First-principles data

Crystal & Symmetry & Case & Functional & Cell volume per atom [Å³/atom] & experiment \\
\hline
LiAlO2 & I41/amd & - & r2SCAN+rVV10 & 8 & LiAlO2 (P41212): volume = 10.52 Å³/atom (diffraction) \\
B2 RuZr & Pm-3m, cubic & 4 GPa & DFT (r2SCAN) & 17 & RuZr (Pm-3m) at ambient pressure: volume = 17.16 Å³/atom (diffraction) \\
gamma-titanium monoaluminide & P4/mmm, tetragonal & uniaxially strained by -1% along [110] & RPBE & 17 & - \\
aluminium (Al) & Fm-3m, cubic & - & DFT (r2SCAN) & 16 & volume = 16.41 Å³/atom (diffraction) \\
CHfOZr & P4/mmm, tetragonal & - & DFT (PBEsol) & 12 & - \\
copper dialuminide (CuAl$_{2}$) & P4/mmm, tetragonal & - & PET-OMAD-S (machine-learned potential) & 16 & CuAl2 (I4/mcm): volume = 14.96 Å³/atom (diffraction) \\